DFT results

At the r2SCANh level, GaTaO<sub>4</sub> (gallium orthotantalate) in Pnc2 shows a mean atomic volume of 10.6 Å^3/atom.
At the r2SCAN+U level, V<sub>2</sub>BaCl<sub>6</sub> in P-31m shows a mean atomic volume of 27.4 Å^3/atom.
According to DFT (r2SCAN), Nb3Sn2 in R-3m has a mean atomic volume of 21.4 Å^3/atom.
As measured, CdTe (F-43m) has a volume of 34.01 Å³/atom (diffraction). At the r2SCAN+rVV10 level, CdTe (cadmium(II) telluride) in P-3m1 shows a mean atomic volume of 33.6 Å^3/atom.
According to DFT (r2SCAN), MnPaSi<sub>2</sub> in P2<sub>1</sub>/m has a mean atomic volume of 16.4 Å^3/atom.
At the DFT (r2SCAN) level, Sc<sub>5</sub>Rb<sub>4</sub>S<sub>10</sub> in C2/m shows a mean atomic volume of 25.3 Å^3/atom.
At the DFT (PBEsol) level, CrCoTe in F-43m shows a mean atomic volume of 16.0 Å^3/atom.
At the DFT (PBE) level, ReHfSi in P-62m shows a mean atomic volume of 15.9 Å^3/atom.